Computed values

formula, space group, case, expt., functional, remark, result
AuRhS₂, R-3m, -, -, r²SCAN-L, -, formation energy from the elements -0.49 eV/atom
Cd₂Ge₂AsP₃, C2, -, -, hybrid DFT (HSE06), -, computed minimum vertical band gap 1.344 eV
LaBi2O4Br, P4/mmm, -, -, DFT (PBEsol), -, softest optical mode frequency at q = 0 (negative if unstable) 53.00 1/cm; average electronic part of the relative permittivity 6.204; polarization-averaged long-wavelength refractive index 2.491; extraordinary minus ordinary refractive index -0.233
CdAlPSe, R3m, -, -, DFT (PBEsol), -, "softest optical mode frequency at q = 0 (negative if unstable) 60.10 1/cm; average electronic part of the relative permittivity 8.017; average lattice thermal conductivity at 300 K 11.31 W/mK; lattice contribution to the thermal conductivity normal to the c axis at 300 K 12.03 W/mK; κL along the c axis at 300 K 9.875 W/mK; κl,avg (300 K, no isotope scattering) 11.68 W/mK"
SrHgSi, P6₃/mmc, uniaxial strain ε = +0.8% along [0001], -, DFT (r2SCAN), -, elastic strain energy 0.353 meV atom⁻¹
wurtzite AlAs, -, under 3 GPa, AlAs (F-43m) at ambient pressure: volume = 22.67 Å³/atom (diffraction), DFT (LDA), -, mean atomic volume 21.6 Å³ per atom
MgCd₅S₂Te₄, P3m1, under 1.5 GPa, -, PET-OMAD-S (machine-learned potential), -, mean atomic volume 29.7 Å³ per atom
Mg2Cd3ZnO6, C2, -, -, DFT (PBEsol), doubtful, static relative permittivity 8.1
FeAs₂O, Pmc2₁, "uniaxially strained by -3.6% along [100], zero transverse strain", -, SOGGA, -, net spin moment 0.00 μ_B/atom
MgCu₂SnTe₃Se, Cm, -, -, SCAN, doubtful: the gap is so narrow that the bands may be inverted, CBM effective mass 0.05 m₀
Hg₃ZnSe₄, I-42m, -, -, WC, doubtful: it includes the strain energy of another functional's geometry, formation energy from the elements -0.33 eV/atom
CaSiAs2, I-42d, -, -, DFT (PBEsol), -, computed electronic band gap 0.66 eV
TaCu₂Al, P4mm, -, -, rSCAN, -, formation energy from the elements -0.14 eV/atom
Sn₂PtSe₆, P-31m, "biaxially strained by +1.5% in the (0001) plane, cell otherwise fixed", -, DFT (LDA), -, softest optical mode frequency at q = 0 (negative if unstable) 52.87 1/cm
YScIn₂N₄, P-42m, -, -, PET-MAD-S 1.6 (machine-learned potential), -, B0 127 GPa
TaTiSi₂As₂, P4mm, -, -, PET-OMAD-S (machine-learned potential), -, B0 143 GPa